DFT results

## cubic SZn, -2% biaxial strain in the (111) plane
PET-OMAD-S+D3(BJ) (machine-learned potential) results
atomic volume: 18.2 Å³ per atom
measured: unstrained SZn (F-43m): volume = 19.09 Å³/atom (diffraction)

## Co in Fm-3m, spins ferromagnetic
DFT (PBEsol) results
atomic volume: 10.4 Å³ per atom
measured: Co (Fm-3m): volume = 11.17 Å³/atom (diffraction)

## NbO4Zr in R-3m, -1.5% uniaxial strain along [11-20]
DFT (PBEsol) results
atomic volume: 10.4 Å³ per atom

## ScZnInO4 in R3m, +3% biaxial strain in the (0001) plane
SevenNet-l3i5 (machine-learned potential) results
atomic volume: 13.5 Å³ per atom

## Al4Ir2MoRu2 in P3m1, +1.5% uniaxial strain along [0001]
SCAN results
electronic DOS in a window of about ±0.2 eV centered on the Fermi energy: 0.671 states/eV per atom
E(ε) − E(0): 1.489 meV per atom
applied uniaxial stress (σ > 0 for tension): 1.966 GPa

## Li2BaTa2O7 in I4/mmm, +1.5% uniaxial strain along [110], other dimensions held
vdW-DF-cx results
theoretical E_gap: 2.10 eV

## LuNSc3 in Pm-3m, on the lattice of Sc3InN
PET-OMat-S (machine-learned potential) results
remark: without LO-TO splitting
top zone-centre optical mode: 399 cm^-1

## WMo3Se2Te6 in Imm2, +2.25% shear strain between [001] and [100]
r2SCAN+rVV10 results
remark: doubtful
direction-averaged hole mass mh (harmonic mean): 0.733 m_0

## CdSe2Zn in P3m1
HSEsol results
theoretical E_gap: 1.66 eV
measured: CdSe2Zn (alloy, F-43m): band gap = 2.1 eV (experimental value quoted from Adachi's 2009 compilation)

## CsO in Immm, -1% biaxial strain in the (100) plane
DFT (PBEsol) results
remark: without LO-TO splitting
top zone-centre optical mode: 842 cm^-1
measured: unstrained CsO (Immm): highest zone-centre phonon = 742.5 cm⁻¹ (powder, Raman)

## HfOSe, sheet, +1% biaxial strain in its plane
rVV10 results
remark: doubtful
electron affinity (EA): 2.66 eV

## MgZnNF in P-6m2, -2% biaxial strain in the (0001) plane
DFT (PBEsol) results
E(ε) − E(0): 9.145 meV per atom
average in-plane stress (σxx + σyy)/2 (tensile > 0): -6.188 GPa

## NiPS3 in C2/m, +1% biaxial strain in the (001) plane, other dimensions held
HSE06 hybrid DFT results
net spin moment: 0.00 μB/atom

## In2N3Y in C2/c, -3% biaxial strain in the (001) plane
DFT (PBEsol) results
atomic volume: 12.6 Å³ per atom

## CdIn4MgO8 in F-43m
rSCAN results
theoretical smallest valence-to-conduction band gap at the same k-point: 1.889 eV

## Nb2NiSi8Ti5 in Pm, +1% biaxial strain in the (001) plane
DFT (PBEsol) results
electronic DOS in a window of about ±0.4 eV centered on the Fermi energy: 0.488 states/eV per atom
E(ε) − E(0): 2.120 meV per atom
average in-plane stress (σxx + σyy)/2 (tensile > 0): 2.288 GPa

## Ba2FeNbO6 in P4/mmm
DFT (PBE) results
formation energy per atom: -2.50 eV per atom

## HfZr in P-6m2
DFT (PBE) results
remark: without LO-TO splitting
top zone-centre optical mode: 126 cm^-1

## γ-InSe in R3m, -3% uniaxial strain along [0001]
PBE+D3(BJ) results
atomic volume: 28.8 Å³ per atom

## F8MgZn3 in Immm
MACE-MPA-0 (machine-learned potential) results
bulk modulus B: 93 GPa

## BaLi4N2 in I41/amd, +1% biaxial strain in the (110) plane
DFT (PBEsol) results
E(ε) − E(0): 0.635 meV per atom
average in-plane stress (σxx + σyy)/2 (tensile > 0): 0.844 GPa

## Al2As6In5P in Imm2
PET-OMAD-S+D3(BJ) (machine-learned potential) results
atomic volume: 25.4 Å³ per atom

## Co2F9Rb3 in P63/mmc
r2SCAN meta-GGA results
net spin moment: 0.57 μB/atom

## Au3Cu4 in Imm2, +2% biaxial strain in the (001) plane
PET-OMAD-S (machine-learned potential) results
E(ε) − E(0): 3.933 meV per atom
average in-plane stress (σxx + σyy)/2 (tensile > 0): 2.283 GPa